## ScBiO4 in Cmmm, at 4 GPa
PET-MAD-S 1.6 (machine-learned potential) results
volume: 12.6 Å³ per atom

## Sn6SSeTe4 in P-3m1
r²SCAN results
density: 6.154 g/cm³
mean distance to the nearest neighbour: 3.081 Å
lattice constant a: 4.401 Å
lattice constant c: 21.46 Å
mean distance from the Sn site to its 6 nearest neighbours: 3.109 Å

## CO2 in C2/c, at 3 GPa
rVV10 results
volume: 12.4 Å³ per atom
lab value: CO2 (Pa-3) at ambient pressure: volume 14.82 Å³/atom (150 K, diffraction)

## Ti2ZnN in R-3m, +2.4% uniaxial strain along [1-100], other dimensions held
GGA-PBEsol results
density of states within about 0.2 eV of the Fermi level: 0.679 states/eV per atom
mean Fermi velocity: 2.767 10⁵ m/s
energy relative to the unstrained cell: 6.240 meV/atom
uniaxial stress, positive in tension: 6.521 GPa

## In2TaNbO8 in P2
GW (G₀W₀@PBE) results
calculated smallest direct gap: 5.133 eV

## Ta2O5 in Pbam, +1% uniaxial strain along [100]
HSE06@PBE results
calculated band gap: 4.85 eV
lab value: unstrained Ta2O5 (phase not stated): band gap 3.9 eV

## AgCo8 in I4/mmm
GGA-PBEsol results
density of states within about 0.2 eV of the Fermi level: 0.980 states/eV per atom
spin polarisation near the Fermi level: -67.90 %
largest spin moment on one atom: 1.634 μB
orbital moment of the most magnetic element: 0.076 μB

## HfMo5 in Cmmm
HSEsol+SOC results
density of states within about 0.2 eV of the Fermi level: 0.369 states/eV per atom

## V3Se in I-42m
HSE results
remark: doubtful: it includes the strain energy of another functional's geometry
formation energy: -0.36 eV per atom

## W3Ru3AgAl in Pmm2
TM results
volume: 15.0 Å³ per atom

## Ga2SeS in R3m, +2% biaxial strain in the (0001) plane, other dimensions held
rev-vdW-DF2 results
mean electron effective mass: 0.13 electron masses

## okayamalite (Ca2B2SiO7)
LDA results
remark: doubtful
hole mass (harmonic mean over directions): 3.362 m_e